{"formula": "SnHfSe4", "case": "sheet", "xc": "HSE", "remark": "doubtful: the step to a band edge, which was taken from another method's bands, may not hold here", "electron affinity (EA) [eV]": 6.09}
{"formula": "ordered GaP0.5Sb0.5", "sg": "R-3m, rhombohedral", "xc": "DFT-LDA", "remark": "without LO-TO splitting", "highest phonon wavenumber at q = 0 (without LO–TO splitting) [cm^-1]": 189}
{"formula": "rock-salt VN", "sg": "Fm-3m", "xc": "PW91", "average volume per atom [Å3/atom]": 8.8, "experiment": "volume = 8.82 Å³/atom (293 K, diffraction)"}
{"formula": "Cd2SeTe", "sg": "R3m", "xc": "Stillinger-Weber (force field)", "average volume per atom [Å3/atom]": 30.7}
{"formula": "NbWSi2", "sg": "R-3m, rhombohedral", "xc": "PET-OMat-S (machine-learned potential)", "stiffness matrix element C44 [GPa]": 111.8, "Poisson's ratio (Voigt–Reuss–Hill average)": 0.325, "longitudinal sound velocity vl (polycrystalline) [km/s]": 5.407, "polycrystalline transverse sound velocity [km/s]": 2.751, "Debye temperature from elastic constants [K]": 360.7}
{"formula": "VTaTi6C4", "sg": "Cm, monoclinic", "xc": "r²SCAN", "near-Fermi-level density of states (DOS, window half-width ≈ 0.4 eV) [states/eV per atom]": 0.601}
{"formula": "ordered Sn1.5Ge1.5N4", "sg": "R3, rhombohedral", "xc": "PET-OMat-S (machine-learned potential)", "bulk modulus B0 [GPa]": 122}
{"formula": "CuTa", "sg": "Pm-3m, cubic", "xc": "revPBE", "average volume per atom [Å3/atom]": 15.4}
{"formula": "ordered Mg0.5Cd0.5C6", "sg": "P6/mmm, hexagonal", "case": "at p = 10 GPa", "xc": "GGA-PBEsol", "average volume per atom [Å3/atom]": 9.9}
{"formula": "ordered Sc1.5In0.5BN3", "sg": "C2, monoclinic", "xc": "DFT-LDA", "remark": "doubtful", "directional harmonic mean hole mass ⟨1/mh*⟩⁻¹ [m0]": 1.525}
{"formula": "AlGaO3", "sg": "R3c, rhombohedral", "case": "+1.2% biaxial strain parallel to (0001)", "xc": "GGA-PBEsol", "average volume per atom [Å3/atom]": 9.3}
{"formula": "ordered InP0.25As0.5Sb0.25", "sg": "Amm2, orthorhombic", "xc": "DFT-LDA", "computed E_gap [eV]": 0.00}
{"formula": "ordered CuCl0.5Br0.5", "sg": "P3m1, trigonal", "xc": "HSE", "computed lowest direct band-gap energy E_dir [eV]": 2.178}
{"formula": "NiFeP6", "sg": "C2/m, monoclinic", "xc": "GGA-PBE", "total magnetic moment per atom [Bohr magnetons per atom]": 0.00}
{"formula": "GeBiTe2", "sg": "P2/m, monoclinic", "case": "ordering with P2/m symmetry, 67% of pairs unlike", "xc": "GGA-PBE", "average volume per atom [Å3/atom]": 31.5}
{"formula": "ordered ZrGe0.5Si0.5Te4", "sg": "Pmmm, orthorhombic", "xc": "MACE-MPA-0 (machine-learned potential)", "remark": "without LO-TO splitting", "highest phonon wavenumber at q = 0 (without LO–TO splitting) [cm^-1]": 204}